Cu3AuS2 [P1] by DFT-r2SCAN (remark: without LO-TO splitting) -> highest Γ-point phonon frequency 381 cm^-1
LiMgAlH6 [P321] by DFT-r2SCAN (remark: without LO-TO splitting) -> highest Γ-point phonon frequency 1720 cm^-1
AuOCl [R-3] by DFT-r2SCAN (remark: without LO-TO splitting) -> highest Γ-point phonon frequency 635 cm^-1
Ba2YWO6 [C2/m] by r2SCAN+U (remark: without LO-TO splitting) -> highest Γ-point phonon frequency 818 cm^-1
Rb2SbF5 [Cmcm] by DFT-r2SCAN (remark: without LO-TO splitting) -> highest Γ-point phonon frequency 541 cm^-1
LiMnF4·H2O [Pnma] by r2SCAN+U (remark: without LO-TO splitting) -> highest Γ-point phonon frequency 3749 cm^-1
Eu(SCN)2 [C2/c] by DFT-r2SCAN (remark: without LO-TO splitting) -> highest Γ-point phonon frequency 2074 cm^-1
HoBi2O4Cl [P4/mmm] by DFT-r2SCAN (remark: without LO-TO splitting) -> highest Γ-point phonon frequency 556 cm^-1
InSbTe3 [P2_1/m] by r2SCAN+rVV10 (remark: without LO-TO splitting) -> highest Γ-point phonon frequency 174 cm^-1
BaCaAuSb [F-43m] by r2SCAN+rVV10 (remark: without LO-TO splitting) -> highest Γ-point phonon frequency 132 cm^-1
KO2 [C2/c] by DFT-r2SCAN (remark: has imaginary modes; without LO-TO splitting) -> highest Γ-point phonon frequency 1202 cm^-1 [experiment: KO2 (I4/mmm): highest zone-centre phonon 1141 cm⁻¹ (300 K, Raman)]
CdO [P3m1] by DFT-r2SCAN (remark: without LO-TO splitting) -> highest Γ-point phonon frequency 458 cm^-1 [experiment: CdO (rocksalt, Fm-3m): highest zone-centre phonon 262 cm⁻¹ (infrared measurements)]
CaNi(SO4)2 [C2/m] by r2SCAN+U (remark: has imaginary modes; without LO-TO splitting) -> highest Γ-point phonon frequency 1256 cm^-1
Rb3AuSn4 [Pmmn] by DFT-r2SCAN (remark: without LO-TO splitting) -> highest Γ-point phonon frequency 183 cm^-1
Ba2PdZrO6 [Fm-3m] by DFT-r2SCAN (remark: without LO-TO splitting) -> highest Γ-point phonon frequency 749 cm^-1
CoMnAlO4 [P4_122] by r2SCAN+U (remark: without LO-TO splitting) -> highest Γ-point phonon frequency 714 cm^-1
AgAlSiSe4 [I-4] by r2SCAN+rVV10 (remark: without LO-TO splitting) -> highest Γ-point phonon frequency 427 cm^-1
InRuF6 [R-3] by DFT-r2SCAN (remark: without LO-TO splitting) -> highest Γ-point phonon frequency 594 cm^-1
ZnSbF7 [Imma] by DFT-r2SCAN (remark: without LO-TO splitting) -> highest Γ-point phonon frequency 710 cm^-1
GeOSe [P2_1/c] by r2SCAN+rVV10 (remark: without LO-TO splitting) -> highest Γ-point phonon frequency 881 cm^-1
CrGeON [Pmc2_1] by DFT-r2SCAN (remark: without LO-TO splitting) -> highest Γ-point phonon frequency 863 cm^-1
SrSn2Te3 [Immm] by r2SCAN+rVV10 (remark: has imaginary modes; without LO-TO splitting) -> highest Γ-point phonon frequency 160 cm^-1
CaMn3(CO3)4 [R32] by r2SCAN+U (remark: has imaginary modes; without LO-TO splitting) -> highest Γ-point phonon frequency 1472 cm^-1
LaBiOSe2 [P4/nmm] by r2SCAN+rVV10 (remark: has imaginary modes; without LO-TO splitting) -> highest Γ-point phonon frequency 467 cm^-1